1. La3N2 (space group R-3m): rVV10 N(E) within ~0.2 eV of EF 0.759 states/eV per atom, GH 11.96 GPa, E_VRH 33.47 GPa, elastic tensor component C11 113.9 GPa, elastic tensor component C12 46.94 GPa, elastic tensor component C13 22.47 GPa
2. TiPtCu4 (space group F-43m): HSE06 N(E) within ~0.2 eV of EF 0.246 states/eV per atom, GH 58.86 GPa, E_VRH 158.6 GPa, elastic tensor component C11 268.0 GPa, elastic tensor component C12 125.0 GPa, elastic tensor component C44 51.68 GPa
3. WCu4 (space group I4/m): PBEsol N(E) within ~0.2 eV of EF 0.718 states/eV per atom, GH 38.65 GPa, E_VRH 109.0 GPa, elastic tensor component C11 262.9 GPa, elastic tensor component C12 170.5 GPa, elastic tensor component C13 166.9 GPa
4. YCo2Ag (space group P4/mmm): r²SCAN+SOC N(E) within ~0.2 eV of EF 0.610 states/eV per atom, largest local magnetic moment (spin contribution) 1.255 Bohr magnetons, largest single-atom μ_orb (magnitude) 0.080 Bohr magnetons
5. MoNbCN (space group P21/m): r2SCAN N(E) within ~0.2 eV of EF 0.400 states/eV per atom
6. HfPdGa2 (space group P4/mmm): N12 N(E) within ~0.2 eV of EF 0.429 states/eV per atom, average Fermi velocity 6.540 10⁵ m/s
7. YNi2Si2 (space group I4/mmm), biaxially strained by +2% in the (110) plane: LDA N(E) within ~0.2 eV of EF 0.661 states/eV per atom, elastic strain energy 9.001 meV atom⁻¹, mean biaxial stress (tension positive) 4.847 GPa
8. Ti3WNi2 (space group P4/mmm), on the lattice of Ti3WIr2: TM N(E) within ~0.2 eV of EF 1.198 states/eV per atom
9. Pb2CGe (space group I-42d): MS2 N(E) within ~0.2 eV of EF 0.114 states/eV per atom
10. Cu3Au-type Mn3Ge, biaxially strained by -2% in the (001) plane: HSE06 N(E) within ~0.2 eV of EF 0.590 states/eV per atom, spin polarization near the Fermi level -56.60 %, largest local magnetic moment (spin contribution) 4.304 Bohr magnetons [experiment: unstrained Mn3Ge (Pm-3m): ordered moment = 0.87 μB (powder, for Mn, saturation magnetisation per Mn)]
11. BaCo2Ge2 (space group I4/mmm), in the unit cell of CaCo2Ge2: LDA+U N(E) within ~0.2 eV of EF 0.569 states/eV per atom
12. RuAu3 (space group Cmmm), on the lattice of RuRh3: PBEsol N(E) within ~0.2 eV of EF 0.795 states/eV per atom, average Fermi velocity 3.926 10⁵ m/s, direction-averaged ωp 6.269 eV, product of resistivity and electron mean free path, averaged over directions 7.032 10⁻¹⁶ Ω m²
13. 1T-tantalum diselenide: rev-vdW-DF2 N(E) within ~0.2 eV of EF 0.513 states/eV per atom, average Fermi velocity 5.348 10⁵ m/s
14. Ca2AgAu4Sb3 (space group P-4m2): MN15-L N(E) within ~0.2 eV of EF 0.303 states/eV per atom
15. ScAuGe (space group P63mc), [11-20] axis strained uniaxially by -0.5%: PBEsol N(E) within ~0.2 eV of EF 0.312 states/eV per atom, elastic strain energy 0.178 meV atom⁻¹, uniaxial stress (tension positive) -0.627 GPa
16. SrCaPdGa (space group Amm2): rMS-RPBEl N(E) within ~0.2 eV of EF 0.573 states/eV per atom, average Fermi velocity 4.887 10⁵ m/s
17. niobium diboride (NbB2) (space group Pmmn), in the unit cell of WB2: HSE06 N(E) within ~0.2 eV of EF 0.430 states/eV per atom
18. ReNi8 (space group I4/mmm): HSEsol N(E) within ~0.2 eV of EF 0.557 states/eV per atom
19. Pt2CuGa2 (space group P-3m1): PBEsol N(E) within ~0.2 eV of EF 0.379 states/eV per atom, GH 31.81 GPa, E_VRH 89.64 GPa, elastic tensor component C11 205.8 GPa, elastic tensor component C12 141.7 GPa, elastic tensor component C13 130.4 GPa
20. Sc4SbTe4 (space group C2/m), -1% uniaxial strain along [001]: HSE06 N(E) within ~0.2 eV of EF 0.273 states/eV per atom, elastic strain energy 0.537 meV atom⁻¹, uniaxial stress (tension positive) -0.639 GPa
21. HfMoPt4 (space group Pmmm): r2SCAN N(E) within ~0.2 eV of EF 0.512 states/eV per atom
22. TaNb2WP4 (space group Pmm2): LDA (VWN) N(E) within ~0.2 eV of EF 0.417 states/eV per atom
23. Mn2Ge (space group P63/mmc), -0.5% biaxial strain in the (0001) plane: LDA N(E) within ~0.2 eV of EF 1.041 states/eV per atom, spin polarization near the Fermi level -26.72 %, largest local magnetic moment (spin contribution) 2.559 Bohr magnetons
24. TiPtAu (space group P4/nmm): AM05 N(E) within ~0.2 eV of EF 0.422 states/eV per atom